We ran LDA (VWN) on W₂GeSi₃ in No. 123 and found that its mean density of states in a window of roughly ±0.4 eV centred on EF is 0.172 states/eV per atom.
When Ta3NbSe8 in R-3m is calculated with vdW-DF-cx, the mean density of states in a window of roughly ±0.4 eV centred on EF is 0.509 states/eV per atom.
We ran DFT-PBEsol on ZrNiGe in No. 62 (in the TiNiGe lattice) and found that its mean density of states in a window of roughly ±0.4 eV centred on EF is 0.428 states/eV per atom.
We ran DFT-PBEsol on Sn₂Ge₉Pb in No. 156 and found that its mean density of states in a window of roughly ±0.4 eV centred on EF is 0.118 states/eV per atom.
When Cu₃SbS₄ in No. 215 is calculated with optPBE-vdW, the mean density of states in a window of roughly ±0.4 eV centred on EF is 0.462 states/eV per atom.
We ran DFT-r2SCAN on InGa2N2As in Cm and found that its mean density of states in a window of roughly ±0.4 eV centred on EF is 0.036 states/eV per atom, its highest Gamma-point phonon wavenumber of the calculated cell is 603.1 1/cm and its enthalpy of mixing ΔH_mix from the Imm2 end members In₃N₂As and Ga₃N₂As is -1.582 meV/atom.
When C15 TaV₂ in No. 227 is calculated with DFT (LDA), the mean density of states in a window of roughly ±0.4 eV centred on EF is 1.238 states/eV per atom.
We ran DFT-HSE06 on Mn2Fe2N in P4/mmm and found that its mean density of states in a window of roughly ±0.4 eV centred on EF is 0.215 states/eV per atom, its degree of spin polarisation around EF is -58.59 %, its largest local spin magnetic moment μ_spin is 3.521 μ_B and its enthalpy of mixing ΔH_mix from the Pm3̄m end members Mn₄N and Fe₄N is -102.4 meV/atom.
When In₇N₃Sb₄ in No. 146 is calculated with DFT-PBEsol, the mean density of states in a window of roughly ±0.4 eV centred on EF is 0.221 states/eV per atom, the G_Hill is 24.42 GPa, the VRH Young's modulus is 65.30 GPa, the c11 is 104.6 GPa, the c12 is 44.98 GPa and the c13 is 46.48 GPa.
When W₂RuCuAl₈ in No. 149 is calculated with DFT-r2SCAN, the mean density of states in a window of roughly ±0.4 eV centred on EF is 0.573 states/eV per atom.
When TiTa₃ in No. 12 is calculated with DFT (LDA), the mean density of states in a window of roughly ±0.4 eV centred on EF is 1.499 states/eV per atom.
Experiment gives VPt3 (phase not stated) an ordered moment of 1 μB (for V, 1.7 K, atomically ordered). We ran rSCAN on VPt3 in Fmmm and found that its mean density of states in a window of roughly ±0.4 eV centred on EF is 0.859 states/eV per atom, its degree of spin polarisation around EF is 37.00 % and its largest local spin magnetic moment μ_spin is 1.277 μ_B.
We ran DFT-r2SCAN on Co₄PdPt₃ in No. 139 and found that its mean density of states in a window of roughly ±0.4 eV centred on EF is 0.831 states/eV per atom, its degree of spin polarisation around EF is -65.26 %, its highest Gamma-point phonon wavenumber of the calculated cell is 246.4 1/cm and its largest local spin magnetic moment μ_spin is 2.192 μ_B.
When Mg2ScWS3O3 in P1 is calculated with WC, the mean density of states in a window of roughly ±0.4 eV centred on EF is 0.280 states/eV per atom.
We ran DFT (LDA) on In₅Ga₂N₅As₂ in No. 160 (at p = 3 GPa) and found that its mean density of states in a window of roughly ±0.4 eV centred on EF is 0.109 states/eV per atom.
We ran r2SCAN+D3(BJ)-ATM on vanadium disulfide in No. 166 and found that its mean density of states in a window of roughly ±0.4 eV centred on EF is 0.531 states/eV per atom, its degree of spin polarisation around EF is 62.18 % and its largest local spin magnetic moment μ_spin is 1.058 μ_B.
When Ni₂PtAg₃Bi₆ in No. 148 is calculated with WC, the mean density of states in a window of roughly ±0.4 eV centred on EF is 0.408 states/eV per atom.
We ran DFT-PBEsol on Co₂RhNi₃Mg₆ in No. 71 ((001) plane strained biaxially by +1%) and found that its mean density of states in a window of roughly ±0.4 eV centred on EF is 0.939 states/eV per atom, its strain-induced change in total energy is 1.833 meV/atom and its average in-plane stress (tensile positive) is 2.079 GPa.
When ZnHg2Te3 in I212121 is calculated with r2SCAN+rVV10, the mean density of states in a window of roughly ±0.4 eV centred on EF is 0.059 states/eV per atom.
We ran MS1 on Cr₈Al₃B in No. 89 (in the W₈Al₃B lattice) and found that its mean density of states in a window of roughly ±0.4 eV centred on EF is 0.705 states/eV per atom.
When La₂CuAuZn₄Ge₂ in No. 38 is calculated with DFT-r2SCAN, the mean density of states in a window of roughly ±0.4 eV centred on EF is 0.374 states/eV per atom.
We ran optB88-vdW on VTaC₂ in No. 99 and found that its mean density of states in a window of roughly ±0.4 eV centred on EF is 0.477 states/eV per atom.
We ran DFT-PBEsol on BaSrZnCd₃Al₂Si₂ in No. 1 and found that its mean density of states in a window of roughly ±0.4 eV centred on EF is 0.274 states/eV per atom, its G_Hill is 40.88 GPa, its VRH Young's modulus is 99.41 GPa, its highest Gamma-point phonon wavenumber of the calculated cell is 363.8 1/cm, its enthalpy of mixing ΔH_mix from the C2 end members Sr₂ZnCd₃Al₂Si₂ and Ba₂ZnCd₃Al₂Si₂ is 3.304 meV/atom and its Hill-averaged Poisson ratio is 0.216.
Measurements on LaH2 (Fm-3m) find a plasma energy of 3.88 eV (film, ellipsometry). When fluorite-type lanthanum dihydride is calculated with DFT-r2SCAN, the mean density of states in a window of roughly ±0.4 eV centred on EF is 0.299 states/eV per atom, the intraband plasma frequency ωp (isotropic average) is 3.966 eV and the direction-averaged ρλ is 17.40 10⁻¹⁶ Ω m².
We ran DFT-PBEsol on Mg₂InHf₃Ir₆ in No. 71 and found that its mean density of states in a window of roughly ±0.4 eV centred on EF is 0.268 states/eV per atom, its G_Hill is 94.05 GPa, its VRH Young's modulus is 245.2 GPa, its highest Gamma-point phonon wavenumber of the calculated cell is 317.2 1/cm, its enthalpy of mixing ΔH_mix from the Fm3̄m end members MgHfIr₂ and InHfIr₂ is 17.46 meV/atom and its Hill-averaged Poisson ratio is 0.304.
We ran r2SCAN+SOC on Ba₄Cu₃Au in No. 187 and found that its mean density of states in a window of roughly ±0.4 eV centred on EF is 0.755 states/eV per atom and its enthalpy of mixing ΔH_mix from the P63/mmc end members BaCu and BaAu is -21.64 meV/atom.
We ran DFT-r2SCAN on YFeB in P4/nmm and found that its mean density of states in a window of roughly ±0.4 eV centred on EF is 0.575 states/eV per atom, its degree of spin polarisation around EF is -30.19 % and its largest local spin magnetic moment μ_spin is 1.839 μ_B.
When Ti₃Zn₂CuGa₆ in No. 12 is calculated with DFT (LDA), the mean density of states in a window of roughly ±0.4 eV centred on EF is 0.335 states/eV per atom.
When Hf₂VS₂Se₃Te in No. 8 is calculated with vdW-DF-cx, the mean density of states in a window of roughly ±0.4 eV centred on EF is 0.451 states/eV per atom, the degree of spin polarisation around EF is 33.08 % and the largest local spin magnetic moment μ_spin is 1.124 μ_B.
When HfZr₃Nb₂N₆ in No. 187 is calculated with DFT-r2SCAN, the mean density of states in a window of roughly ±0.4 eV centred on EF is 0.340 states/eV per atom.
We ran DFT-r2SCAN on Hf₅Zr₃S₄ in No. 8 and found that its mean density of states in a window of roughly ±0.4 eV centred on EF is 0.321 states/eV per atom, its highest Gamma-point phonon wavenumber of the calculated cell is 362.9 1/cm and its enthalpy of mixing ΔH_mix from the P3̄m1 end members Zr₂S and Hf₂S is 2.497 meV/atom.
We ran DFT-PBEsol on In4TeN3 in Pm-3m and found that its mean density of states in a window of roughly ±0.4 eV centred on EF is 0.140 states/eV per atom, its G_Hill is 56.05 GPa, its VRH Young's modulus is 141.5 GPa, its highest Gamma-point phonon wavenumber of the calculated cell is 305.4 1/cm, its Hill-averaged Poisson ratio is 0.262 and its longitudinal acoustic velocity (polycrystalline average) is 4.825 km/s.